Simulation summary

formula  space group  case  functional  remark  result  experiment
Ag2 Ga1 La1 S4  I$\bar{4}$, tetragonal  -  HSE12s  -  calculated smallest direct gap 2.947 eV; hole mass (harmonic mean over directions) 1.633 m_e; shear modulus (Hill average) 9.85 GPa; Young's modulus (Hill average) 27.79 GPa; elastic constant C11 58.55 GPa; elastic constant C12 44.09 GPa  -
Cd3 Mg1 Se1 Te3  R3m, rhombohedral  -  HSEsol  -  calculated smallest direct gap 1.520 eV  -
Ge1 Ni1 Ti1  Pnma, orthorhombic  +0.75% isotropic strain within the (001) plane  HSE06  doubtful: the gap is so narrow that the bands may be crossed or inverted  calculated smallest direct gap 0.363 eV  -
Hg1 Mg3 S4  P$\bar{4}$3m, cubic  2 GPa  PBEsol+D3(BJ)  -  calculated smallest direct gap 2.011 eV  -
Ba1 Ni1 O2  Cmcm, orthorhombic  +2.4% [001]/[010] shear strain  GGA-PBEsol  -  calculated smallest direct gap 0.340 eV  -
wolframite-type ScNbO$_{4}$  P2/c, monoclinic  -  LAK  -  calculated smallest direct gap 4.156 eV  optical gap 4.8 eV (from a fit with excitons, not a Tauc plot, at room temperature, by diffuse reflectance, on a powder)
Se2 Zr1  Pbca, orthorhombic  -  GGA-PBEsol  -  calculated smallest direct gap 0.402 eV  Se2 Zr1 (P-3m1): smallest direct gap 1.61 eV
Al2 As3 B1  Imm2, orthorhombic  -0.5% isotropic strain within the (100) plane  HSE03  -  calculated smallest direct gap 1.601 eV; energy relative to the unstrained cell 0.687 meV/atom; mean in-plane stress, positive in tension -1.118 GPa  -
Cd2HgZnS4  R3m  +3% uniaxial strain along [1-100], other dimensions held  evGW0@r²SCAN  -  calculated smallest direct gap 1.457 eV  -
Au3 Te4 V1  P$\bar{4}$3m, cubic  -  AK13  -  calculated smallest direct gap 0.922 eV  -
Pb3 Se2 Te2 Zn1  R$\bar{3}$m, rhombohedral  -  HSE06  -  calculated smallest direct gap 0.870 eV  -
Cl1 H2 K3  P$\bar{3}$m1, trigonal  -  HSE06  -  calculated smallest direct gap 4.945 eV  -
Cs3TeH  Pm-3m  -  HSE06  -  calculated smallest direct gap 3.062 eV  -
1T-PtS$_{2}$  -  +1.5% isotropic strain within the (10$\bar{1}$0) plane  r²SCAN  -  calculated smallest direct gap 1.126 eV  -
PtN2  Pa-3  +1.5% uniaxial strain along [001], other dimensions held  GGA-PBEsol  -  calculated smallest direct gap 1.634 eV  -
Al2 In2 P1 Sb3  R3m, rhombohedral  -  HSE06  -  calculated smallest direct gap 0.338 eV; hole mass (harmonic mean over directions) 0.146 m_e  -
Al3 As1 Ga3 Sb5  P3m1, trigonal  -  HSE06  -  calculated smallest direct gap 0.683 eV  -
Al2 As2 Ga1 P1  P3m1, trigonal  +1.2% isotropic strain within the (0001) plane  HLE16  -  calculated smallest direct gap 1.650 eV  -
Ag2 Be1 Hf1 Se1 Te3  P1, triclinic  -  HSE06  -  calculated smallest direct gap 2.220 eV; hole mass (harmonic mean over directions) 0.642 m_e  -
Hg3 Te4 Zn1  Pm, monoclinic  uniaxial strain ∥ [100]: -1.2%  HSE06  -  calculated smallest direct gap 0.448 eV  -
ScAuGe  F-43m  on the lattice of ScAuSn  r²SCAN  doubtful: the gap is so narrow that the bands may be crossed or inverted  calculated smallest direct gap 0.140 eV  -
S2 Sb2 Se1  R$\bar{3}$m, rhombohedral  biaxially strained by -2.25% in the (0001) plane, cell otherwise fixed  TASK  -  calculated smallest direct gap 1.123 eV  S2 Sb2 Se1 (alloy, Pnma): band gap 1.42 eV (film, optical transmission)
Cs2AlF5  P4/mmm  -  SCAN  -  calculated smallest direct gap 6.676 eV  -
Ge1 Si7  P$\bar{4}$m2, tetragonal  -  HSE06  -  calculated smallest direct gap 1.262 eV  -